Simulation summary

| formula | symmetry | system | theory | remark | result | measured |
|---|---|---|---|---|---|---|
| InGa3AlP5 | R3m | +2.25% biaxial strain in the (0001) plane, other dimensions held | PBEsol | - | calculated electronic band gap 0.97 eV | - |
| Ge2SiC | #115 | (001) biaxial strain, ε = +1% | revPBE+D3(BJ) | - | density of states within about 0.2 eV of the Fermi energy 0.042 states/eV per atom; E_strain 2.016 meV atom⁻¹; mean in-plane stress σ∥ (positive = tensile) 1.963 GPa | - |
| Co3Au3Sn2 | R3m | at 4 GPa | LDA | - | density of states within about 0.2 eV of the Fermi energy 0.999 states/eV per atom; DOS spin polarization near EF -48.18 %; largest local magnetic moment (spin contribution) 1.368 μB | - |
| InGa2PBi2 | #119 | - | LDA | - | formation energy per atom -0.01 eV per atom | - |
| cubic BaTiO3 | #221 | -1.5% uniaxial deformation along [111] | GW (G₀W₀@PBE) | - | calculated minimum vertical band gap 3.093 eV | unstrained BaTiO3 (Pm-3m): band gap = 3.41 eV (thermal gap from high-temperature equilibrium conductivity (above 600 C), conductivity minimum vs PO2) |
| Zr3S4Se2 | P-3m1 | - | optB88-vdW | - | volume per atom 23.8 A^3/atom | - |
| Hf3VAlSi3 | #6 | [010] axis strained by +3.6%, remaining dimensions unchanged | PET-OMat-S (machine-learned potential) | - | E_strain 15.31 meV atom⁻¹; σ_uniaxial (tensile > 0) 7.866 GPa | - |
| BaBi2 | #191 | - | PET-MAD-S 1.6 (machine-learned potential) | - | frequency of the lowest Γ-point optical mode (negative values denote imaginary frequencies) 13.92 cm⁻¹ | - |
| zinc-blende SnGe | - | - | PBEsol | - | volume per atom 28.5 A^3/atom | - |
| Sc2AlGaP4 | #123 | - | PET-MAD-S 1.6 (machine-learned potential) | - | bulk elastic modulus 94 GPa | - |
| ZrSiC2 | #186 | - | PET-OMAD-S (machine-learned potential) | - | volume per atom 13.2 A^3/atom | - |
| TlLaTa2O7 | #123 | - | SevenNet-l3i5 (machine-learned potential) | - | formation energy per atom -2.76 eV per atom | - |
| Ru2NbCN2 | #6 | - | PBEsol | - | volume per atom 10.7 A^3/atom | - |
| In2GaP2As | #44 | - | PET-OMAD-S (machine-learned potential) | - | formation energy per atom -0.25 eV per atom | - |
| Ga3AlO6 | #8 | +1.2% uniaxial deformation along [100] | HSE06@PBE | - | calculated electronic band gap 4.45 eV | Al0.5Ga1.5O3 (alloy, monoclinic beta, C2/m): band gap = 5.15 eV (film, XPS energy loss onset) |
| HfZr3O8 | #115 | - | PBEsol+SOC | doubtful | hole conductivity effective mass (directional harmonic mean) 1.587 m_0 | - |
| Ca3In2As4 | #58 | (010) biaxial strain, ε = +3% | HSEsol | - | calculated electronic band gap 0.64 eV | - |
| BaAl2ZrO6 | P21/m | - | PBEsol | - | unit cell dimension a 5.309 angstrom; unit-cell edge length b 9.688 angstrom; c-axis lattice parameter 5.391 angstrom; density ρ 4.534 g/cc; mean nearest-neighbour distance 1.871 angstrom; conventional unit cell angle β 90.40 degrees | - |
| BaSrTi2O6 | P4mm | - | PBE | - | formation energy per atom -3.12 eV per atom | - |
| CsCl-type LaMg | - | - | r²SCAN | - | density of states within about 0.2 eV of the Fermi energy 1.034 states/eV per atom; average band velocity magnitude at EF 3.515 10⁵ m/s | - |
| HfVO4 | P-421m | no spin | TPSS | doubtful | density of states within about 0.4 eV of the Fermi energy 0.569 states/eV per atom | - |
| AgBiAsI | #160 | in the unit cell of AgBiPI | MACE-MPA-0+D3(BJ) (machine-learned potential) | - | frequency of the lowest Γ-point optical mode (negative values denote imaginary frequencies) 51.97 cm⁻¹ | - |
| Sc2AlN3 | #71 | (001) biaxial strain, ε = +3% | CHGNet 0.3.0+D3(BJ) (machine-learned potential) | - | E_strain 19.09 meV atom⁻¹; mean in-plane stress σ∥ (positive = tensile) 10.03 GPa | - |
| Zn2SSe | #160 | - | PET-OMat-S (machine-learned potential) | - | ΔE (vs. P3m1 phase) -1.63 meV atom⁻¹ | - |